{"compound": "tetragonal MoFe3Si2 (molybdenum iron silicide)", "space_group": "P4/mmm, tetragonal", "system": "+0.8% axial strain in the [001] direction", "method": "PBEsol", "lowest optical phonon frequency at Γ (imaginary shown as negative) [cm^-1]": 142.5}
{"compound": "trigonal ordered MgS0.5Te0.5", "space_group": "P3m1, trigonal", "method": "r2SCAN", "computed Eg (direct) [eV]": 2.125}
{"compound": "orthorhombic Pd3Pt5Ag intermetallic", "space_group": "Imm2, orthorhombic", "method": "PBEsol", "longitudinal acoustic velocity (polycrystalline average) [km s⁻¹]": 4.405, "shear sound speed (polycrystalline) [km s⁻¹]": 2.047, "ΘD (elastic) [K]": 278.4}
{"compound": "cubic ordered W0.75Mo0.25", "space_group": "Pm-3n, cubic", "method": "MS-B86bl", "E_form [eV per atom]": 0.12}
{"compound": "Pb2HfGeN4", "space_group": "Cm", "system": "on the lattice of Sn2HfGeN4", "method": "PBEsol", "computed Eg (direct) [eV]": 2.126}
{"compound": "4H-tin(IV) sulfide", "space_group": "P6_3mc, hexagonal", "system": "+3.6% [0001]/[1-100] shear strain", "method": "GW (G0W0 from r2SCAN)", "computed energy gap [eV]": 2.50, "measured": "unstrained SnS2 (4-layer polytype, P63mc): band gap = 2.22 eV (optical absorption)"}
{"compound": "orthorhombic Pb3GeSn2S2Se4", "space_group": "Amm2, orthorhombic", "method": "PBEsol", "remark": "doubtful: the cell and its end members may not have kept one structure", "ΔE_mix vs. I4mm Pb2SnSSe2 and I4mm Ge2SnSSe2 [meV atom⁻¹]": 6.969}
{"compound": "antiperovskite Mn3ZnN", "method": "PET-OMat-S (machine-learned potential)", "remark": "without LO-TO splitting", "highest optical phonon frequency at Γ [cm^-1]": 604}